| Crystal | Space group | System | Theory | Remark | Result | experiment |
|---|---|---|---|---|---|---|
| orthorhombic Au2RbAs | Cmcm | - | LDA | - | formation energy -0.23 eV atom⁻¹ | - |
| SrRh6Sn3P | P-6m2 | - | r2SCAN-L | doubtful: it includes the strain energy of another functional's geometry | formation energy -0.56 eV atom⁻¹ | - |
| tetragonal Co3SrO4 | P4/mmm | - | PBEsol | doubtful | volume per atom 12.7 Å³ per atom | - |
| cubic TiBaO3 | Pm-3m | - | HSE06 | - | formation energy -3.27 eV atom⁻¹ | TiBaO3 (tetragonal, P4mm): formation enthalpy -1641 kJ/mol, or -3.402 eV/atom |
| tetragonal CuCa3N2O | P4/mmm | +3% uniaxial strain along [001] | SevenNet-l3i5 (machine-learned potential) | - | volume per atom 15.6 Å³ per atom | - |
| monoclinic C28H20F4N6 | P21/m | at 1.5 GPa | r2SCAN+D3(BJ) | without LO-TO splitting | maximum zone-center phonon frequency (no LO-TO splitting) 3506 1/cm | - |
| tetragonal BiLi | P4/mmm | - | LDA | - | electronic density of states near the Fermi level (within about 0.2 eV) 0.310 states/eV per atom; mean Fermi speed 13.94 10⁵ m/s | - |
| LaKSeTe | R3m | - | BLYP | - | harmonic mean of the directional hole effective masses 0.660 m_0; Hill-averaged shear modulus GH 15.09 GPa; Young's modulus (Voigt–Reuss–Hill average) 37.63 GPa; single-crystal elastic constant C11 52.19 GPa; single-crystal elastic constant C12 15.42 GPa | - |
| AuCu3-type Sn3Y | Pm-3m | - | HSE06 | - | theoretical band gap 0.00 eV | - |
| T1-Mo5Si3 | - | at 4 GPa | MACE-MPA-0 (machine-learned potential) | - | volume per atom 14.1 Å³ per atom | Mo5Si3 (I4/mcm) at ambient pressure: volume 14.17 Å³/atom (diffraction) |
| hexagonal CuPt5 | P-62m | - | r²SCAN | - | volume per atom 14.9 Å³ per atom | - |
| monoclinic ordered Cs2Zn0.5Cd0.5SbH | Pm | - | PET-OMAD-S (machine-learned potential) | - | volume per atom 35.9 Å³ per atom | - |
| trigonal WVCN | P3m1 | +0.8% uniaxial strain along [1-100] | r²SCAN | - | ⟨ε⊥⟩ -0.209 % | - |
| cubic CuPd7 | Fm-3m | - | SevenNet-0 (machine-learned potential) | - | formation energy -0.04 eV atom⁻¹ | - |
| MnNiCu5 | Cm | - | PET-OMat-S (machine-learned potential) | not the ground state | volume per atom 11.9 Å³ per atom | - |
| beta-cristobalite-type GeO2 | I-42d | - | HSE06 | - | theoretical band gap 5.81 eV | GeO2 (rutile, P42/mnm): band gap 4.68 eV (10 K, optical absorption) |